Computed values

According to HSE06, ZrRhAg2 [I4/mmm] (remark: without LO-TO splitting) has a top zone-centre optical mode of 204 1/cm.
At the optB88-vdW level, SnCu2Br6 [R-3, No. 148] (at p = 4 GPa) (remark: without LO-TO splitting) shows a top zone-centre optical mode of 221 1/cm.
At the PBEsol level, ZnY3C [Pm-3m] (remark: without LO-TO splitting) shows a top zone-centre optical mode of 258 1/cm.
According to PET-MAD-S 1.6 (machine-learned potential), AlGaNa2O4 [I-4, No. 82] (remark: without LO-TO splitting) has a top zone-centre optical mode of 777 1/cm.
At the PET-MAD-S 1.6+D3(BJ) (machine-learned potential) level, In4AlGaP2As4 [Cm] (+1.5% biaxial strain in the (001) plane) (remark: without LO-TO splitting) shows a top zone-centre optical mode of 351 1/cm.
At the PET-OMat-S (machine-learned potential) level, SnCu2Te3 [Imm2, No. 44] (remark: without LO-TO splitting) shows a top zone-centre optical mode of 174 1/cm.
According to PBEsol, AgLa2Sr [P4mm, No. 99] (remark: without LO-TO splitting) has a top zone-centre optical mode of 109 1/cm.
According to PBEsol, Ni5Pt [Cmmm, No. 65] (at the lattice parameters of CoNi5) (remark: without LO-TO splitting) has a top zone-centre optical mode of 331 1/cm.
At the MACE-MPA-0 (machine-learned potential) level, Ba2SbBr [P4/mmm, No. 123] (at the lattice parameters of Sr2SbBr) (remark: without LO-TO splitting) shows a top zone-centre optical mode of 145 1/cm.
According to CHGNet 0.3.0 (machine-learned potential), GaIn3As4 [P-3m1] (remark: without LO-TO splitting) has a top zone-centre optical mode of 125 1/cm.
According to r2SCAN, monoclinic gallium oxide ((010) in-plane biaxial strain of -1.5%) (remark: without LO-TO splitting) has a top zone-centre optical mode of 786 1/cm. As measured, unstrained Ga2O3 (monoclinic beta, C2/m) has a highest zone-centre phonon of 766.9 cm⁻¹ (single crystal, 293 K, polarized micro-Raman).
According to LDA, PbHgCa2 [Fm-3m, No. 225] (at the lattice parameters of Ca2HgGe) (remark: without LO-TO splitting) has a top zone-centre optical mode of 211 1/cm.
At the PET-MAD-S 1.6 (machine-learned potential) level, ZnLu2BaSe5 [I4/mcm, No. 140] (remark: without LO-TO splitting) shows a top zone-centre optical mode of 281 1/cm.
According to HISS, Heusler GaRu2Nb [Fm-3m, No. 225] (remark: without LO-TO splitting) has a top zone-centre optical mode of 265 1/cm.
At the PBEsol level, TiHf2N3 [Immm, No. 71] (remark: without LO-TO splitting) shows a top zone-centre optical mode of 584 1/cm.
At the PBEsol level, Y3Sc2InN6 [C2/m] (+3.6% uniaxial strain along [010], other dimensions held) (remark: without LO-TO splitting) shows a top zone-centre optical mode of 588 1/cm.
According to MACE-MPA-0 (machine-learned potential), Ba2SrMn2O8 [R-3m] (+0.75% biaxial strain in the (0001) plane) (remark: without LO-TO splitting) has a top zone-centre optical mode of 839 1/cm.
At the HSE06 level, Cu3Au-type Ir3Ta (at p = 8 GPa) (remark: without LO-TO splitting) shows a top zone-centre optical mode of 198 1/cm.
According to vdW-DF-cx, ZnSr2O3 [Immm, No. 71] (remark: without LO-TO splitting) has a top zone-centre optical mode of 532 1/cm.
According to MACE-MPA-0 (machine-learned potential), Zn2SrBaGe2 [P-3m1, No. 164] (remark: without LO-TO splitting) has a top zone-centre optical mode of 164 1/cm.
At the HSE06 level, CoRh [Amm2] (remark: doubtful: the run may have ended in a false, metastable or unconverged electronic or spin state; without LO-TO splitting) shows a top zone-centre optical mode of 229 1/cm.
At the r2SCAN level, HgCd4S3Te2 [R3m, No. 160] (remark: without LO-TO splitting) shows a top zone-centre optical mode of 284 1/cm.
According to PBEsol, SnCo2Nb [Fm-3m, No. 225] (remark: without LO-TO splitting) has a top zone-centre optical mode of 203 1/cm.
According to vdW-DF-cx, sodium azide (NaN3) [I4/mcm, No. 140] (remark: without LO-TO splitting) has a top zone-centre optical mode of 2026 1/cm.